DFT results

When rs-SrO (16-f.u. supercell, 2 Sr replaced with Ba) (one quasi-random cell, stress-free, space group Fmmm, pseudocubic axes a ≤ b ≤ c) is calculated with r2SCAN+rVV10 (remark: not checked against measurements), the lattice parameter a is 5.193 angstrom, the b is 5.193 angstrom, the c is 5.193 angstrom, the volume per f.u. is 35.01 Å^3 and the greatest deviation of any interaxial angle from 90° is 0.1 deg.
We ran PBEsol on Mg-doped wurtzite ZnS with Mg on 16.7% of cation sites (stress-free, one quasi-random Zn40Mg8S48 cell) (remark: not checked against measurements) and found that its lattice parameter a is 3.821 angstrom and its lattice parameter c is 6.251 angstrom.
When zinc blende AlN with Be on 8.33% of the cation sites and Ti on 8.33% of the cation sites (stress-free, one quasi-random Al40Be4Ti4N48 cell) is calculated with PBEsol (remark: not checked against measurements), the lattice parameter a is 4.365 angstrom.
When Ba- and W-codoped o-ZrO2 (Pca2₁), Ba at 3.12% and W at 3.12% of the cation sublattice (stress-free, one quasi-random Zr30BaWO64 cell) is calculated with HSE06 (remark: not checked against measurements), the lattice parameter a is 5.340 angstrom, the lattice parameter b is 5.082 angstrom and the lattice parameter c is 5.120 angstrom.
When vacancy-compensated Si-doped rocksalt ZnO (Si on 2.08% and vacancies on 2.08% of all cation sites) (stress-free, one quasi-random Zn46SiO48 cell) is calculated with r2SCAN+rVV10 (remark: not checked against measurements), the lattice parameter a is 4.246 angstrom.
We ran LDA on NaCl-type MgO supercell (16 f.u.) with 1 Hf substituting for Mg and 1 Mg vacancy (lowest arrangement found, stress-free, space group I4/mmm, pseudocubic axes a ≤ b ≤ c) (remark: not checked against measurements) and found that its lattice parameter a is 4.186 angstrom, its b is 4.186 angstrom, its c is 4.223 angstrom and its volume per f.u. is 18.50 Å^3.
When layered hexagonal (held flat) Zn0.67Mg0.33O with uncompensated vacancies on 4.17% of the O sites (stress-free, one quasi-random Zn32Mg16O46 cell) is calculated with r2SCAN (remark: not checked against measurements), the lattice parameter a is 3.424 angstrom and the lattice parameter c is 4.358 angstrom.
Experimentally, Ni3Sn4 (C2/m) has a = 12.214, b = 4.06, c = 5.219 Å (diffraction, on the paper's own axes). We ran RPBE on Ni3Sn4 [C2/m] and found that its lattice parameter a is 12.4188 angstrom, its b is 4.139 angstrom and its c is 5.3207 angstrom.
We ran PBEsol on the planar-constrained layered hexagonal phase of Al0.67Sc0.33N with 8.33% of the cations replaced by Si and 8.33% of the anions by C (stress-free, one quasi-random Al28Sc16Si4C4N44 cell) (remark: not checked against measurements) and found that its lattice parameter a is 3.420 angstrom and its lattice parameter c is 4.309 angstrom.
We ran r2SCAN on Mg-V codoped zincblende AlN with 8.33% and 4.17% of the cations replaced, respectively (stress-free, one quasi-random Al42Mg4V2N48 cell) (remark: not checked against measurements) and found that its lattice parameter a is 4.402 angstrom.
We ran r2SCAN+rVV10 on layered hexagonal (held flat) AlN with Mg on 12.5% of the cation sites and Zr on 12.5% of the cation sites, with the dopants filling whole columns along c (stress-free, Al36Mg6Zr6N48 cell) (remark: not checked against measurements) and found that its lattice parameter a is 3.368 angstrom and its lattice parameter c is 4.315 angstrom.
When layered hexagonal (held flat) AlN with Ca on 16.7% of the cation sites and Zr on 16.7% of the cation sites (clamped to the wurtzite phase's (0001) plane at 0% biaxial strain, one quasi-random Al32Ca8Zr8N48 cell) is calculated with r2SCAN (remark: not checked against measurements), the lattice parameter a is 3.310 angstrom and the lattice parameter c is 4.706 angstrom.
We ran r2SCAN on GaN in the NaCl (B1) structure containing 12.5% zinc and 12.5% tin on the metal sites (stress-free, one quasi-random Ga36Zn6Sn6N48 cell) (remark: not checked against measurements) and found that its lattice parameter a is 4.289 angstrom.
In the lab, PtAl2 (Fm-3m) shows a = 5.922 Å (cubic). We ran r2SCAN on PtAl2 [Fm-3m] and found that its lattice parameter a is 5.906 angstrom.
We ran r2SCAN+rVV10 on a CaTiO3/CaHfO3 superlattice (perovskite structure, (001) orientation) (1 and 1 cation planes in turn, stress-free, space group P21, pseudocubic axes a ≤ b) (remark: not checked against measurements) and found that its lattice parameter a is 3.898 angstrom, its b is 3.908 angstrom, its c is 3.892 angstrom, its volume per f.u. is 59.26 Å^3, its ⟨B–X–B⟩ angle (B = octahedral cation, X = bridging anion) is 149.6 deg and its greatest deviation of any interaxial angle from 90° is 1.5 deg.
When Al0.75Sc0.25N:Zn,Si (4.17 and 4.17 cat%, respectively), layered hexagonal structure with the layers fixed flat (stress-free, one quasi-random Al32Sc12Si2Zn2N48 cell) is calculated with PBEsol (remark: not checked against measurements), the lattice parameter a is 3.398 angstrom and the lattice parameter c is 4.251 angstrom.